DFT results

PET-MAD-S 1.6 (machine-learned potential) run on B2AsN (R3m, No. 160) finished: V/N = 9.7 Å^3/atom
r2SCAN+SOC run on Sb (Im-3m, No. 229) finished: V/N = 26.9 Å^3/atom [experiment: Sb (R-3m): volume 29.96 Å³/atom (4 K, diffraction)]
MACE-MPA-0 (machine-learned potential) run on L12 Ni3Si, +2% isotropic strain within the (110) plane finished: V/N = 11.1 Å^3/atom
MACE-MPA-0+D3(BJ) (machine-learned potential) run on CdMg2I6 (C2/m, No. 12), at a pressure of 8 GPa finished: V/N = 27.6 Å^3/atom
PET-MAD-S 1.6 (machine-learned potential) run on ordered LaScHf0.5Zr0.5Pt2 (C222, No. 21) finished: V/N = 22.9 Å^3/atom
PET-OMAD-S (machine-learned potential) run on 33R-SiC (R3m, No. 160), -2.4% isotropic strain within the (10-10) plane finished: V/N = 10.0 Å^3/atom [experiment: unstrained SiC (P3m1): volume 10.35 Å³/atom (diffraction)]
r2SCAN+D3(BJ) run on C2HgN2Se2 (P21/c), -1% uniaxial strain along [010] finished: V/N = 21.2 Å^3/atom
PET-OMat-S (machine-learned potential) run on SnNi5 (Cmmm, No. 65), +1% isotropic strain within the (001) plane finished: V/N = 12.3 Å^3/atom
rVV10 run on CS14 (R-3m), at 1 GPa finished: V/N = 23.9 Å^3/atom [experiment: CS14 (R-3m) at ambient pressure: volume 25.30 Å³/atom (diffraction)]
DFT-HSE06 run on Al3BN4 (Imm2) finished: V/N = 9.4 Å^3/atom
rVV10 run on CSe2 (Cmce, No. 64), at a pressure of 3 GPa finished: V/N = 23.4 Å^3/atom
rev-vdW-DF2 run on ordered Sn0.75Si0.25SSe (P2/m, No. 10), +1.5% isotropic strain within the (100) plane finished: V/N = 24.1 Å^3/atom
vdW-DF2 run on Sc2SrS3O (Cmc21, No. 36), +0.75% isotropic strain within the (001) plane finished: V/N = 20.9 Å^3/atom
GAM run on ZrNb2Pb3O9 (P-3m1, No. 164) finished: V/N = 14.2 Å^3/atom
PBEsol+D3 run on O (P41212, No. 92), at a pressure of 6 GPa finished: V/N = 11.7 Å^3/atom
PET-MAD-S 1.6 (machine-learned potential) run on Cd7Cu (Cmmm) finished: V/N = 20.3 Å^3/atom
DFT-HSE06 run on AlGaN2 (P3m1), +2.4% uniaxial strain along [11-20] finished: V/N = 11.0 Å^3/atom
AM05+U run on ordered Ba0.25Sr0.75O (Pm-3m, No. 221) finished: V/N = 18.1 Å^3/atom
DFT-PBEsol run on InLu3Mg2 (Cmmm, No. 65) finished: V/N = 24.4 Å^3/atom
r2SCAN+D3(BJ) run on ordered GaTe0.5S0.5 (R3m, No. 160) finished: V/N = 25.9 Å^3/atom
DFT-r2SCAN run on SnCuPd2 (P4/mmm, No. 123) finished: V/N = 15.4 Å^3/atom
DFT-HSE06 run on V2HfN (P4/nmm, No. 129) finished: V/N = 12.6 Å^3/atom
SevenNet-0 (machine-learned potential) run on Ir4TaCa2Si3 (P-4m2, No. 115) finished: V/N = 17.7 Å^3/atom
DFT-r2SCAN run on FeLaMg2Ba (P4/mmm, No. 123), +1% isotropic strain within the (001) plane finished: V/N = 28.9 Å^3/atom